DFT results

ordered CdS0.5Se0.5 [P-4m2, #115]; PBEsol+D3; calculated smallest direct gap 0.912 eV
Hf3TeSSe4 [Cm, #8]; DFT (PBE); calculated smallest direct gap 1.089 eV
TaNbO5 [Pm, #6], +3% biaxial strain in (001), no Poisson relaxation; HSE06@PBE; calculated smallest direct gap 3.836 eV
ordered PbZr0.5Ti0.5O3 [Pmm2, #25], (010) in-plane biaxial strain of +2.25%; DFT (PBEsol); calculated smallest direct gap 2.329 eV
Sr2ZnWO6 [P21/c]; PW91; calculated smallest direct gap 3.308 eV
LiBO2 [P2_1/c, #14]; GLLB-SC; calculated smallest direct gap 9.634 eV; vs measured: optical gap = 7.56 eV (vacuum-UV transmission cutoff)
LiCuBr2, 2D form, -1% in-plane uniaxial strain perpendicular to the shortest lattice vector; PW91; calculated smallest direct gap 2.311 eV
SnSi3O8 [C2]; GW (G0W0@PBE); calculated smallest direct gap 6.619 eV
Ba2HfZrO6 [P4/mmm]; PBE0@PBE; calculated smallest direct gap 6.093 eV
SrTi2SnO6 [P4/mmm], at 1.5 GPa; AM05; calculated smallest direct gap 1.554 eV
ferroelectric LiTaO3 [R3c]; HSE06@PBE; calculated smallest direct gap 5.677 eV; vs measured: smallest direct gap = 4.9 eV (298 K)
LaYSc2O6 [I-42m]; r2SCAN meta-GGA; calculated smallest direct gap 3.759 eV
BiSbSTe2 [R3m, #160]; HSE06@PBE; calculated smallest direct gap 0.819 eV
Ba2Bi2O5 [P2_1/c, #14]; HSE06@PBE; calculated smallest direct gap 3.078 eV
Pb2CaCl6 [I4/mmm, #139]; RPBE; calculated smallest direct gap 2.651 eV
InAl2Sb3 [I-4m2, #119], at the lattice parameters of GaAl2Sb3; PBE0; calculated smallest direct gap 2.277 eV
wurtzite AlP; PBE0@PBE; calculated smallest direct gap 3.886 eV; vs measured: AlP (zincblende, F-43m): smallest direct gap = 3.62 eV (300 K, excitonic gap, photoluminescence)
orthorhombic MgSiN2; HSE03; calculated smallest direct gap 5.707 eV; vs measured: MgSiN2 (Pna21): smallest direct gap = 6.35 eV (film, optical transmittance)
Ta2O5 [I4/mmm]; LDA+U; calculated smallest direct gap 1.345 eV; vs measured: Ta2O5 (Amm2): band gap = 4.0 eV (powder, diffuse reflectance)
anatase TiO2 [I41/amd], +2% biaxial strain in the (001) plane, other dimensions held; B3LYP; calculated smallest direct gap 4.109 eV; vs measured: unstrained TiO2 (anatase, I41/amd): smallest direct gap = 3.98 eV (experiment quoted from earlier work)
ordered MgSn0.5Si0.5O3 [Cc, #9]; HSE06@PBE; calculated smallest direct gap 4.001 eV
ordered Cd0.5Zn0.5O [Pmc2_1, #26], [001] axis strained uniaxially by +3%; PW91 (remark: doubtful: the gap is so narrow that the bands may be crossed or inverted); calculated smallest direct gap 0.052 eV
Ga2AlSb3 [Imm2, #44], [100] axis strained uniaxially by +1%; WC (remark: doubtful: the gap is so narrow that the bands may be crossed or inverted); calculated smallest direct gap 0.049 eV
YAlO3 [Imma, #74]; WC; calculated smallest direct gap 4.307 eV
ordered ZrS0.5Se1.5, 2D form, at the lattice parameters of Sn2SSe3; HSE06 hybrid DFT; calculated smallest direct gap 1.337 eV
GeSiN2O [P2_1, #4], [010] axis strained uniaxially by -2%; DFT (PBEsol); calculated smallest direct gap 3.812 eV
natroxalate (NaCO2), [010] axis strained uniaxially by +0.5%; GLLB-SC; calculated smallest direct gap 5.732 eV
ordered Ge0.25Si0.75 [Pmc2_1, #26], shear strain of +6.75% between the [001] and [100] directions; HSE06 hybrid DFT; calculated smallest direct gap 0.839 eV
ordered Mg0.5Hg0.5S [R3m, #160]; PBE0@PBE; calculated smallest direct gap 2.339 eV
fluorite-type MgF2 [Fm-3m]; DFT (PBE); calculated smallest direct gap 6.802 eV; vs measured: MgF2 (P42/mnm): optical gap = 11.8 eV (single crystal, approximate one-photon absorption edge)
SnGaSbSe4, 2D form; r2SCAN meta-GGA; calculated smallest direct gap 0.792 eV
ordered Si0.5Ge2.5N4 [Pm, #6]; DFT (PBEsol); calculated smallest direct gap 2.470 eV